Computed values

Within PET-OMat-S (machine-learned potential), cubic Ba2AsSbS6 (Fm-3m) (remark: without LO-TO splitting) is found to have an ω_max(Γ) of 294 cm-1.
Within revTPSS, orthorhombic InGa2Al2P5 (Imm2) is found to have a hole effective mass (harmonic mean over directions) of 0.278 m_0.
Within PET-OMat-S (machine-learned potential), rhombohedral Mg4CePtAg2 (R-3m) (remark: without LO-TO splitting) is found to have an ω_max(Γ) of 243 cm-1.
Pd4GeSi (Pmc21) was studied in SevenNet-l3i5 (machine-learned potential), where its atomic volume equals 15.0 Å3/atom.
hexagonal YFeO3 (P6_3/mmc) (biaxially strained by +3% in the (0001) plane) was studied in LDA (remark: not the ground state), where its calculated bandgap energy equals 0.00 eV. As measured, unstrained YFeO3 (Pnma) has a band gap of 2.58 eV.
orthorhombic ordered Mg0.75Zn0.25O (Imm2) (under uniaxial strain of +2% in the [100] direction) was studied in PBEsol, where its atomic volume equals 11.3 Å3/atom.
Within PBEsol, orthorhombic Au8S (Immm) is found to have a ρ of 15.82 g cm⁻³, a ⟨dNN⟩ of 2.510 angstrom, a cell length a of 5.799 angstrom, a b lattice parameter of 7.316 angstrom, a c lattice constant of 7.954 angstrom and a d_avg (Au site to first-shell neighbours) of 2.878 angstrom.
Within MACE-MPA-0 (machine-learned potential), orthorhombic AlTaO4 (Cmmm) is found to have an atomic volume of 10.6 Å3/atom. Experiment gives AlTaO4 (C2/m) a volume of 11.73 Å³/atom (diffraction).
Within PBEsol, hexagonal Ru5Ir (P-6m2) (under uniaxial strain of +0.8% in the [1-100] direction) is found to have a strain energy of 1.217 meV atom⁻¹ and an axial stress under uniaxial loading (tensile positive) of 4.251 GPa.
Within PBEsol, Ta2VC3 (Immm) (-1.2% biaxial strain in the (100) plane) is found to have a largest C–ligand distance in the first coordination shell of 2.210 angstrom and a (100) out-of-plane strain of 0.765 %.
Within WC, tetragonal ordered Hf0.5Zr0.5N (P4/mmm) (biaxially strained by -2% in the (001) plane) is found to have a DOS within ~0.2 eV of EF of 0.298 states/eV per atom and an average band velocity magnitude at EF of 10.28 10⁵ m/s.
Within PW91, monoclinic ordered CoGe0.5Si0.5 (P2_1) (sheared by +3.6% between the [010] and [100] axes) is found to have a strain energy of 4.717 meV atom⁻¹ and a shear stress component of 3.565 GPa.
wurtzite AlSb (biaxially strained by +1% in the (0001) plane) was studied in RPBE, where its calculated Eg (direct) equals 0.853 eV. Experimentally, unstrained AlSb (F-43m) has a smallest direct gap of 2.2 eV (Gamma-point gap).
ScV (R-3m) was studied in LDA (remark: doubtful), where its density of states at the Fermi energy equals 1.474 states/eV per atom and its average band velocity magnitude at EF equals 3.281 10⁵ m/s.
tetragonal Cs2AuAsI6 (P4/mmm) (P4/mmm atomic arrangement with 67% mixed pairs) was studied in PBEsol, where its relative energy E_rel (reference: Fm-3m ordering) equals 5.176 meV atom⁻¹.
Within PBE, SnSi2O6 (C2) is found to have a lowest optical phonon frequency at Γ (imaginary shown as negative) of 101.3 cm-1, an average ε∞ of 2.753 and a zero-frequency electronic refractive index (directional average) of 1.659.